Simulation summary

Within HSE06+D3, orthorhombic elemental iodine (Cmce, no. 64) is found to have a calculated E$_{g}$ of 2.07 eV. Measurements on I (Cmce) find a band gap of 1.24 eV. Sc$_{2}$Nb$_{2}$Fe$_{2}$SiGe$_{3}$ (Cm, no. 8) ((100) biaxial strain, ε = -0.75%) was studied in hybrid DFT (HSE06), where its mean density of states in a window of roughly ±0.2 eV centred on E$_{F}$ equals 0.450 states/eV per atom, its energy relative to the unstrained structure equals 1.642 meV per atom and its avg. in-plane stress (+ = tension) equals -2.234 GPa. Within BEEF-vdW, MnNiSn (Cmcm, no. 63) is found to have a mean density of states in a window of roughly ±0.4 eV centred on E$_{F}$ of 0.659 states/eV per atom, a spin polarization near the Fermi level of -39.35 % and a maximum site-projected spin moment of 3.413 μB. Within rVV10, Ni$_{7}$Ge (Fm-3m, no. 225) is found to have a mean density of states in a window of roughly ±0.2 eV centred on E$_{F}$ of 1.310 states/eV per atom, a spin polarization near the Fermi level of -62.25 % and a maximum site-projected spin moment of 0.527 μB. Within PET-OMat-S (machine-learned potential), Ir$_{4}$NiCu (P3m1, no. 156) is found to have a c$_{44}$ of 73.80 GPa, a Poisson's ratio (Voigt–Reuss–Hill average) of 0.318, a longitudinal acoustic velocity (polycrystalline average) of 4.756 km/s, a v$_{t}$ (polycrystal) of 2.458 km/s and a Debye temperature from elastic constants of 342.4 K. La$_{2}$Cu$_{2}$O$_{5}$ (Pbam, no. 55) ((001) biaxial strain, ε = -1.2%) was studied in r2SCAN+SOC, where its mean density of states in a window of roughly ±0.4 eV centred on E$_{F}$ equals 0.236 states/eV per atom. Ba$_{2}$Cu$_{2}$CoO$_{2}$Se$_{2}$ (I4/mmm, no. 139) was studied in DFT (r2SCAN), where its mean density of states in a window of roughly ±0.2 eV centred on E$_{F}$ equals 0.264 states/eV per atom, its spin polarization near the Fermi level equals -67.65 % and its maximum site-projected spin moment equals 2.469 μB. Within hybrid DFT (HSE06), MgCu$_{2}$SiTe$_{4}$ (Amm2, no. 38) is found to have a calculated E$_{g}$ of 0.00 eV. Within DFT (LDA), InB$_{4}$P$_{3}$N$_{2}$ (R3m, no. 160) is found to have a mean density of states in a window of roughly ±0.2 eV centred on E$_{F}$ of 0.128 states/eV per atom. MoRuIrO6 (P3m1) was studied in optPBE-vdW, where its calculated E$_{g}$ equals 0.00 eV. Fe2Co5Ni2Si (P4/mmm) was studied in DFT-PBEsol, where its atomic volume equals 10.1 A^3/atom. BaBiO3 (Pm-3m) was studied in PET-OMat-S (machine-learned potential), where its atomic volume equals 17.4 A^3/atom. As measured, BaBiO3 (C2/m) has a volume of 16.51 Å³/atom (diffraction). Within DFT (r2SCAN), ZrHfSi (I4/mmm) is found to have a mean density of states in a window of roughly ±0.2 eV centred on E$_{F}$ of 0.639 states/eV per atom, a Hill shear modulus of 66.19 GPa, an isotropic Young's modulus in the Voigt–Reuss–Hill (VRH) scheme of 169.9 GPa, a c$_{11}$ of 175.9 GPa, a c$_{12}$ of 123.2 GPa and a c$_{13}$ of 74.17 GPa. Within SevenNet-l3i5 (machine-learned potential), KScBi$_{2}$O$_{6}$ (R3, no. 146) (ordered, space group R3, 38% unlike pairs) is found to have a formation energy of -1.73 eV atom⁻¹. 4H-germanium was studied in BLYP, where its calculated E$_{g}$ equals 0.00 eV. cerium disilicide (I4$_{1}$/amd, no. 141) was studied in DFT (LDA), where its mean density of states in a window of roughly ±0.2 eV centred on E$_{F}$ equals 1.583 states/eV per atom. Within hybrid DFT (HSE06), CaGa2Se2Te2 (Cccm) is found to have a bulk modulus of 31 GPa. Within mBEEF, La6C2SnSb (Fm-3m) is found to have a mean density of states in a window of roughly ±0.2 eV centred on E$_{F}$ of 0.608 states/eV per atom. Pb$_{3}$Mg$_{2}$Se$_{5}$ (R-3m, no. 166) (lattice fixed to that of Pb$_{3}$Cd$_{2}$Se$_{5}$) was studied in hybrid DFT (HSE06), where its calculated E$_{g}$ equals 0.97 eV. Within BEEF-vdW, Hf4N3 (C2/m) is found to have a mean density of states in a window of roughly ±0.2 eV centred on E$_{F}$ of 0.362 states/eV per atom. Within TASK, C32H22O2 (P21/c) (at 2 GPa) (remark: doubtful) is found to have a m$_{e}$* of 1.89 m0. FeSe (P63/mmc) was studied in PBEsol+DMFT, where its max. long-lived d moment (PM state) equals 1.557 μB, its instantaneous d-shell moment (maximum over sites) equals 2.230 μB and its quasiparticle mass enhancement 1/Z equals 3.241. Ti$_{3}$MoAl$_{2}$ (P-3m1, no. 164) (ε_[0001] = -1.5%, uniaxial) was studied in DFT-PBEsol, where its energy relative to the unstrained structure equals 2.822 meV per atom and its axial stress under uniaxial loading (tensile positive) equals -3.792 GPa. RaP$_{2}$O$_{6}$ (P-31m, no. 162) was studied in DFT-PBEsol, where its Hill shear modulus equals 76.53 GPa, its isotropic Young's modulus in the Voigt–Reuss–Hill (VRH) scheme equals 194.8 GPa, its c$_{11}$ equals 325.6 GPa, its c$_{12}$ equals 95.01 GPa and its c$_{13}$ equals 58.04 GPa.